Q: What does DFT-PBE give for Ge1 N2 O1 Si1 (space group Cm) ((100) biaxial strain, ε = -2.4%)?
A: The volume is 12.7 Å³/atom.

Measurements on C1 K1 (C2/m) find a volume of 32.07 Å³/atom (diffraction).
Task: estimate the PET-OMAD-S (machine-learned potential) result for C1 K1 (space group F-43m).
Answer: volume 33.2 Å³/atom

Q: What does DFT-PBEsol give for In3NAsSb (space group P3m1)?
A: The volume is 25.4 Å³/atom.

Q: What does PET-OMat-S (machine-learned potential) give for ordered In0.5Ga0.5N (space group Cm)?
A: The volume is 13.8 Å³/atom.